Calculated properties

When VAu5 (P2/m) (-0.75% biaxial strain in the (001) plane) is calculated with SevenNet-l3i5 (machine-learned potential), the cell volume per atom is 17.5 Å³ per atom.

When Lu3CuO6 (P-1) (+3% uniaxial strain along [100]) is calculated with MACE-MPA-0 (machine-learned potential), the cell volume per atom is 12.5 Å³ per atom.

We ran PBEsol on Sc2Pt4Cu2B (I4/mmm) and found that its cell volume per atom is 14.3 Å³ per atom.

When In2Ga4AsP3Sb2 (C2) is calculated with LDA, the cell volume per atom is 24.4 Å³ per atom.

When BeHg4Se5 (I-4) is calculated with r2SCANh, the cell volume per atom is 26.2 Å³ per atom.

When MoSiGe (P3212) is calculated with PBEsol, the cell volume per atom is 14.0 Å³ per atom.

We ran HSE06 on ZnGaAsO (Pca21) and found that its cell volume per atom is 16.7 Å³ per atom.

We ran EAM (force field) on MgFePt2 (P4/mmm) (remark: doubtful: it relaxed to a cell whose proportions differ from the given one's by over 8%) and found that its cell volume per atom is 15.1 Å³ per atom.

When Cs2Pb2I2Cl3Br (Amm2) is calculated with PBEsol, the cell volume per atom is 38.6 Å³ per atom.

When GaSc2Au (Fm-3m) is calculated with LDA, the cell volume per atom is 18.1 Å³ per atom.

When Cu5Ge (R32) (+1.6% biaxial strain in the (0001) plane) is calculated with PBEsol, the cell volume per atom is 12.1 Å³ per atom.

When Zr2S (P-3m1) is calculated with r2SCAN, the cell volume per atom is 20.3 Å³ per atom.

We ran HISS+SOC on La3Y3Zn3Al2Ga (Imm2) and found that its cell volume per atom is 25.3 Å³ per atom.

We ran B1WC on CdAlPSe (R3m) and found that its cell volume per atom is 23.4 Å³ per atom.

We ran r2SCAN+D4 on MgZn4 (I4/m) and found that its cell volume per atom is 15.2 Å³ per atom.

We ran WC on K4Na2PAs (P-6m2) and found that its cell volume per atom is 30.9 Å³ per atom.

We ran SCAN+rVV10 on V2Pd (P4/nmm) and found that its cell volume per atom is 13.7 Å³ per atom.

When Sr6SnSiNF (F-43m) is calculated with HSE06, the cell volume per atom is 27.6 Å³ per atom.

When BaZrAs2O8 (C2/m) is calculated with HSE06, the cell volume per atom is 16.3 Å³ per atom.

When yttrium vanadate (I41/amd) is calculated with PBEsol, the cell volume per atom is 13.2 Å³ per atom. When it is measured, the volume is 13.28 Å³/atom (diffraction).

When Mo2Zn (P-3m1) is calculated with MS2, the cell volume per atom is 14.9 Å³ per atom.

When Si5C2Ge3 (R3m) is calculated with HSE12s, the cell volume per atom is 16.5 Å³ per atom.

We ran r2SCAN on CrAgTe4 (P2/m) (remark: not the ground state) and found that its cell volume per atom is 28.6 Å³ per atom.

When MnRe3Ga4Si4 (I4mm) is calculated with PBEsol, the cell volume per atom is 13.2 Å³ per atom.